Simulation summary

MgV₂O₅ (space group Cmcm, No. 63), -2.4% [001] uniaxial strain
functional: r²SCAN
cell parameter a: 3.713 Å
b-axis lattice constant: 10.03 Å
c-axis lattice parameter: 10.73 Å
ρ: 3.426 g/cc
mean nearest-neighbour (NN) spacing: 1.799 Å
minimum first-shell distance around O: 1.632 Å
expt.: MgV2O5 (Cmcm): a = 3.692 Å (X-ray diffraction, on the paper's own axes)

SnMoS₂Se₂ (space group Pm, No. 6)
functional: r2SCAN+rVV10
cell parameter a: 5.811 Å
b-axis lattice constant: 3.536 Å
c-axis lattice parameter: 6.663 Å
ρ: 5.300 g/cc
mean nearest-neighbour (NN) spacing: 2.471 Å
conventional-cell β: 92.03 deg

Rb2MnFeC6N6 (space group Fm-3m), -1% uniaxial strain along [111]
functional: PBEsol
cell parameter a: 9.891 Å
ρ: 3.006 g/cc
mean nearest-neighbour (NN) spacing: 1.555 Å
minimum first-shell distance around Mn: 1.906 Å
longest Mn–neighbour distance in the first coordination sphere: 1.906 Å
average lateral strain: 0.471 %

C₉H₅N (space group P-1, No. 2), external pressure of 4 GPa
functional: r2SCAN+D3(BJ)
cell parameter a: 3.436 Å
b-axis lattice constant: 8.230 Å
c-axis lattice parameter: 9.891 Å
ρ: 1.591 g/cc
mean nearest-neighbour (NN) spacing: 1.144 Å
minimum first-shell distance around C: 1.077 Å